Calculated properties

1. Li2ZrI6 (R-3): r²SCAN+rVV10+SOC hole effective mass mh* harmonically averaged over directions 0.579 m₀
2. Y3Co2Ga (P4/mmm), on the lattice of Sc3Co2Ga: PBEsol+SOC DOS near EF (about ±0.2 eV) 0.615 states/eV per atom
3. rhombohedral barium metatitanate: GW (G0W0 from HSE06) calculated bandgap energy 4.26 eV [experiment: BaTiO3 (perovskite, P4mm): band gap 3.3 eV (approximate)]
4. LaScO3 (R3c): r²SCAN+D3(BJ) calculated Eg (direct) 4.665 eV [experiment: LaScO3 (Pnma): band gap 6.0 eV (onset of optical conductivity)]
5. Co2VSi3 (P-4m2): PET-OMat-S (machine-learned potential) compression modulus 164 GPa
6. Ca2 Ge1 Pd3 (R-3m, #166): PBEsol calculated bandgap energy 0.00 eV
7. In2BiSbS6 (Pmn21): MACE-MPA-0 (machine-learned potential) enthalpy of formation -0.44 eV atom⁻¹
8. Cs1 K1 S1 (P4_2/mmc, #131): MACE-MPA-0 (machine-learned potential) enthalpy of formation -1.00 eV atom⁻¹